Simulation summary

At the PBE+D3(BJ) level, As1 Bi1 Ga2 [P-4m2] (remark: doubtful: the cell is unstable against strain in DFT) shows a C44 of 30.08 GPa, a Voigt-Reuss-Hill Poisson ratio ν_VRH of 0.291, a polycrystalline P-wave velocity of 3.624 km/s, a vt (polycrystal) of 1.968 km/s and a ΘD (elastic) of 216.0 K.
According to PET-OMat-S (machine-learned potential), CaHfPd10 [P6/mmm] has a C44 of 42.45 GPa.
At the MACE-MPA-0 (machine-learned potential) level, ZrTaC2 [P4/mmm] shows a C44 of 204.7 GPa, a Voigt-Reuss-Hill Poisson ratio ν_VRH of 0.228, a polycrystalline P-wave velocity of 7.795 km/s, a vt (polycrystal) of 4.628 km/s and a ΘD (elastic) of 665.5 K.
According to MACE-MPA-0 (machine-learned potential), Bi1 Ca4 O1 Sb1 [I4mm] has a C44 of 29.28 GPa.
According to PET-MAD-S 1.6 (machine-learned potential), Al2 As4 B1 In1 [P3m1] has a C44 of 33.82 GPa, a Voigt-Reuss-Hill Poisson ratio ν_VRH of 0.272, a Vickers hardness predicted by an empirical model of 5.965 GPa, a polycrystalline P-wave velocity of 5.272 km/s, a vt (polycrystal) of 2.952 km/s and a ΘD (elastic) of 349.4 K.
According to CHGNet 0.3.0 (machine-learned potential), hcp Cd has a C44 of 2.95 GPa, a Voigt-Reuss-Hill Poisson ratio ν_VRH of 0.448, a polycrystalline P-wave velocity of 2.325 km/s, a vt (polycrystal) of 0.711 km/s and a ΘD (elastic) of 85.27 K. As measured, Cd (P63/mmc) has a C44 of 18.5 GPa (hexagonal, single crystal, 293 K, ultrasonic), a Poisson's ratio of 0.3 (polycrystal, 295 K), a longitudinal speed of sound of 2.78 km/s (plate (bulk) velocity), a transverse speed of sound of 1.5 km/s (polycrystal, 293 K) and a Debye temperature of 168 K (calorimetric, fitted to heat capacity curve).
According to PET-MAD-S 1.6 (machine-learned potential), Ag2FI [R-3m] (remark: doubtful: it relaxed to a cell whose proportions differ from the given one's by over 8%) has a C44 of 12.83 GPa, a Voigt-Reuss-Hill Poisson ratio ν_VRH of 0.409, a polycrystalline P-wave velocity of 2.926 km/s, a vt (polycrystal) of 1.147 km/s and a ΘD (elastic) of 141.4 K.
At the MACE-MPA-0 (machine-learned potential) level, Ni1 Pd1 [P63/mmc] shows a C44 of 66.98 GPa, a Voigt-Reuss-Hill Poisson ratio ν_VRH of 0.319, a polycrystalline P-wave velocity of 5.102 km/s, a vt (polycrystal) of 2.632 km/s and a ΘD (elastic) of 369.4 K.
According to SevenNet-0 (machine-learned potential), Al1 Lu2 O6 Sc1 [R3] has a C44 of 82.20 GPa, a Voigt-Reuss-Hill Poisson ratio ν_VRH of 0.290, a polycrystalline P-wave velocity of 5.988 km/s, a vt (polycrystal) of 3.257 km/s and a ΘD (elastic) of 476.6 K.
According to optB88-vdW, Al1 Mo1 Ru2 [Fm-3m] has a C44 of 101.6 GPa, a Voigt-Reuss-Hill Poisson ratio ν_VRH of 0.361, a polycrystalline P-wave velocity of 6.035 km/s, a vt (polycrystal) of 2.813 km/s and a ΘD (elastic) of 388.5 K.
According to DFT-LDA, As2 Ga3 Sb1 [I-4m2] has a C44 of 50.30 GPa, a Voigt-Reuss-Hill Poisson ratio ν_VRH of 0.246, a Vickers hardness predicted by an empirical model of 6.074 GPa, a polycrystalline P-wave velocity of 4.641 km/s, a vt (polycrystal) of 2.694 km/s and a ΘD (elastic) of 308.5 K.
According to PET-OMat-S (machine-learned potential), D023 HfAl3 has a C44 of 72.22 GPa, a Voigt-Reuss-Hill Poisson ratio ν_VRH of 0.226, a polycrystalline P-wave velocity of 5.597 km/s, a vt (polycrystal) of 3.329 km/s and a ΘD (elastic) of 425.4 K.
At the PET-OMat-S (machine-learned potential) level, Hf2 V1 [P-3m1] shows a C44 of 37.17 GPa.
At the GGA-PBEsol level, fcc Cu shows a C44 of 91.97 GPa, a Voigt-Reuss-Hill Poisson ratio ν_VRH of 0.342, a polycrystalline P-wave velocity of 5.146 km/s, a vt (polycrystal) of 2.521 km/s and a ΘD (elastic) of 374.2 K. When Cu (Fm-3m) is measured, the C44 is 75.6 GPa (single crystal, 300 K, ultrasonic pulse-echo), the Poisson's ratio is 0.36 (>99.95% purity), the longitudinal speed of sound is 4759 m/s (293 K), the transverse speed of sound is 2260 m/s (mean value) and the Debye temperature is 310 K (fcc, X-ray diffraction).
At the MACE-MPA-0 (machine-learned potential) level, N4 P1 Sc5 [R-3m] shows a C44 of 119.9 GPa.
At the Stillinger-Weber (force field) level, Cd4Hg2SSe5 [P3m1] shows a C44 of 25.12 GPa, a Voigt-Reuss-Hill Poisson ratio ν_VRH of 0.284, a polycrystalline P-wave velocity of 3.771 km/s, a vt (polycrystal) of 2.071 km/s and a ΘD (elastic) of 228.3 K.
According to PET-MAD-S 1.6 (machine-learned potential), Ag1 F5 Li4 [R-3m] has a C44 of 1.95 GPa and a Voigt-Reuss-Hill Poisson ratio ν_VRH of 0.393.
According to PET-OMat-S (machine-learned potential), Cd1 Hg1 Se3 Zn1 [P3m1] has a C44 of 16.00 GPa, a Voigt-Reuss-Hill Poisson ratio ν_VRH of 0.329, a polycrystalline P-wave velocity of 3.382 km/s, a vt (polycrystal) of 1.707 km/s and a ΘD (elastic) of 187.6 K.
According to SevenNet-0+D3(BJ) (machine-learned potential), In1 Sb3 Se2 Te4 [R3m] has a C44 of 9.27 GPa and a Voigt-Reuss-Hill Poisson ratio ν_VRH of 0.404.
According to MACE-MPA-0 (machine-learned potential), C5 Hf1 Nb4 [R-3m] has a C44 of 208.9 GPa, a Voigt-Reuss-Hill Poisson ratio ν_VRH of 0.261, a polycrystalline P-wave velocity of 8.025 km/s, a vt (polycrystal) of 4.564 km/s and a ΘD (elastic) of 667.2 K.
According to optB88-vdW, Bi1 Ge2 Sb1 Te5 [R3m] has a C44 of 10.33 GPa.
According to PET-OMat-S (machine-learned potential), In3 N7 Sc3 Y1 [I4mm] has a C44 of 120.3 GPa.
According to PET-OMat-S (machine-learned potential), Al1 As5 Ga5 Sb1 [P3m1] has a C44 of 29.44 GPa.
At the MACE-MPA-0 (machine-learned potential) level, C2 Cr1 Ti1 [P4/mmm] (remark: not the ground state) shows a C44 of 138.0 GPa, a Voigt-Reuss-Hill Poisson ratio ν_VRH of 0.253, a polycrystalline P-wave velocity of 9.174 km/s, a vt (polycrystal) of 5.277 km/s and a ΘD (elastic) of 833.3 K.
According to MACE-MPA-0 (machine-learned potential), AuNiBi2 [P-3m1] has a C44 of 34.47 GPa, a Voigt-Reuss-Hill Poisson ratio ν_VRH of 0.342, a polycrystalline P-wave velocity of 3.029 km/s, a vt (polycrystal) of 1.485 km/s and a ΘD (elastic) of 174.4 K.
At the GGA-PBEsol level, Pd [Fm-3m] shows a C44 of 76.74 GPa, a Voigt-Reuss-Hill Poisson ratio ν_VRH of 0.381, a polycrystalline P-wave velocity of 4.759 km/s, a vt (polycrystal) of 2.090 km/s and a ΘD (elastic) of 287.9 K. In the lab, it shows a C44 of 72 GPa (single crystal), a Poisson's ratio of 0.39 (polycrystal, 295 K), a longitudinal speed of sound of 4.57 km/s (ultrasonic), a transverse speed of sound of 2.005 km/s (cubic, 0 K) and a Debye temperature of 270 K (resistivity, Bloch-Grüneisen fit, high-temperature value (theta/3 to theta)).
At the PET-OMat-S (machine-learned potential) level, C2 Si1 Ti1 [P63mc] shows a C44 of 41.85 GPa, a Voigt-Reuss-Hill Poisson ratio ν_VRH of 0.311, a polycrystalline P-wave velocity of 8.858 km/s, a vt (polycrystal) of 4.642 km/s and a ΘD (elastic) of 676.6 K.
According to GGA-PBE, rock-salt NbN (on the lattice of HfN) has a C44 of 66.81 GPa, a Voigt-Reuss-Hill Poisson ratio ν_VRH of 0.306, a polycrystalline P-wave velocity of 6.717 km/s, a vt (polycrystal) of 3.549 km/s and a ΘD (elastic) of 521.0 K. In the lab, unstrained NbN (Fm-3m) shows a C44 of 117 GPa (295 K, neutron scattering), a Poisson's ratio of 0.26 (sound velocity) and a Debye temperature of 363 K (calorimetric, heat capacity). In the lab, unstrained NbN (hexagonal epsilon-NbN, P63/mmc) shows a longitudinal speed of sound of 8.77 km/s (ceramic, 300 K, ultrasonic interferometry) and a transverse speed of sound of 4.91 km/s (ceramic, 300 K, ultrasonic interferometry).
At the PET-MAD-S 1.6+D3(BJ) (machine-learned potential) level, Al2TeSe [R3m] shows a C44 of 8.60 GPa.
According to MACE-MPA-0 (machine-learned potential), Co3 Fe4 Mn1 [P4/mmm] has a C44 of 139.6 GPa.
According to Stillinger-Weber (force field), ordered Hg0.5Zn0.5S [P3m1] has a C44 of 22.89 GPa, a Voigt-Reuss-Hill Poisson ratio ν_VRH of 0.352, a polycrystalline P-wave velocity of 4.469 km/s, a vt (polycrystal) of 2.136 km/s and a ΘD (elastic) of 253.9 K.
According to GGA-PBEsol, ordered Ga0.5Al0.5Ni [Fm-3m] has a C44 of 115.7 GPa and a Voigt-Reuss-Hill Poisson ratio ν_VRH of 0.344.